First-principles data

rutile VO2 in P42/mnm, (001) surface, 4.2 Å film
functional: HSE06 hybrid DFT
largest spin moment on one atom: 0.959 μB

CuPt-ordered InGaAs2 in R3m, (11-20) surface, 6.2 Å film
functional: r2SCAN meta-GGA
surface energy: 0.63 J/m2

ScVBr6 in P-31m, Ti_Sc defect, 1/6 substitution
functional: rVV10
net spin moment of the cell: 13 μB
largest spin moment on one atom: 1.887 μB

(010)-oriented YCN surface in C2/m, 9.3 Å thick film
functional: HSE06 hybrid DFT
ionization energy: 3.26 eV

HfZrN2I2 in R3m
functional: optB88-vdW
hole mass (harmonic mean over directions): 0.638 m_e

Heusler Co2MnGa in Fm-3m, (110) surface, 4.0 Å film
functional: DFT (PBEsol)
density of states within about 0.2 eV of the Fermi level: 1.228 states/eV per atom
spin polarisation near the Fermi level: -25.42 %
largest spin moment on one atom: 2.996 μB

Si2CSn in Cm
functional: rev-vdW-DF2
formation energy: 0.35 eV/atom

(100)-oriented Ag2CuSn surface in Pmn21, 9.2 Å thick film
functional: PET-OMat-S (machine-learned potential)
surface energy: 0.62 J/m2

Hf2ZrTiO8 in Pmm2, N_O defect (site 6 of 8), 12.5% N-doped
functional: r²SCANh
calculated gap between filled and empty levels: 1.091 eV
net spin moment of the cell: 1 μB
largest spin moment on one atom: 0.537 μB

Ti2NbN3 in Immm, (001) surface, 4.5 Å film
functional: r2SCAN meta-GGA
work function: 3.28 eV

(100)-oriented Ca2Pd2Ge surface in Fdd2, 9.9 Å thick film
functional: DFT (PBEsol)
density of states within about 0.2 eV of the Fermi level: 0.657 states/eV per atom

InGaSe2 in Cm
functional: r²SCAN+rVV10
calculated band gap: 0.86 eV

KSrCO3F in P-6m2, (11-20) surface, 13.1 Å film
functional: PBE+D3(BJ)
remark: doubtful: it includes the strain energy of another functional's geometry
surface energy: 0.56 J/m2

(11-20)-oriented Ge2SbAuTe5 surface in P3m1, 4.3 Å thick film
functional: DFT (PBE)
electron affinity: 3.96 eV

(010)-oriented InAl2As3 surface in Imm2, 18.7 Å thick film
functional: PBEsol+D3(BJ)
electron affinity: 4.35 eV

LiAgTa2O6 in R3, Ta_Ag^{0} defect, 40-atom simulation cell
functional: DFT (PBEsol)
mean outward shift of the defect site's first shell of neighbours: -0.386 Å
largest shift of a host atom: 0.402 Å

(110)-oriented rutile TiO2 surface in P42/mnm, 16.2 Å thick film
functional: DFT (PBE)
electron affinity: 5.56 eV
expt.: TiO2 (rutile, P42/mnm): electron affinity = 4 eV

InGaAl2O6 in Cm
functional: DFT-LDA
formation energy: -2.60 eV/atom

(11-20)-oriented BaPbS2 surface in R-3m, 8.7 Å thick film
functional: HSE06@PBE
calculated band gap: 2.72 eV

CoFe in Cmmm, (100) surface, 4.2 Å film
functional: DFT (PBEsol)
surface energy: 2.99 J/m2

CdSnI4 in C2/m
functional: rev-vdW-DF2
volume: 38.4 Å³/atom

Hf2ZrS3Se3, 2D slab
functional: DFT (PBEsol)
lattice constant a: 3.664 Å
lattice constant b: 19.01 Å
height between the outermost atoms: 3.196 Å

ScInSi2O7 in C2, Ga_Si defect, 1/6 substitution
functional: DFT (PBEsol)
net spin moment of the cell: 1 μB
largest spin moment on one atom: 0.289 μB

CoNiAl3 in R3m, Zn_Ni defect, 25% Zn-doped
functional: r2SCAN meta-GGA
density of states within about 0.4 eV of the Fermi level: 0.537 states/eV per atom
spin polarisation near the Fermi level: -26.45 %
net spin moment of the cell: 6.168 μB
largest spin moment on one atom: 1.730 μB

c-BN
functional: DFT-LDA
volume: 5.8 Å³/atom
expt.: volume = 5.91 Å³/atom (diffraction)

Fe3Si in Fm-3m, (110) surface, 7.9 Å film
functional: DFT (PBE)
net magnetic moment: 1.47 μB/atom

Pt4S3Se4Te in Pm, 2D slab, 1 ML
functional: PBE+D3(BJ)
remark: doubtful
ionization energy: 4.68 eV

(11-20)-oriented Ge2SiC surface in P3m1, 7.1 Å thick film
functional: DFT (PBE)
electron affinity: 4.23 eV

MnBi2Se2Te2, 2D slab
functional: DFT (PBE)
lattice constant a: 4.232 Å
height between the outermost atoms: 10.60 Å

Pd, Pd_i^{0} defect, 27-atom simulation cell
functional: DFT-LDA
remark: doubtful
density of states within about 0.4 eV of the Fermi level: 1.442 states/eV per atom

Al3GaN3As in Amm2
functional: r²SCAN+rVV10
remark: doubtful: the k-mesh, or the interpolation on it, may be too coarse
density of states within about 0.4 eV of the Fermi level: 0.087 states/eV per atom

CrTaN2 in Cm
functional: HSE06 hybrid DFT
remark: not the ground state
calculated band gap: 0.00 eV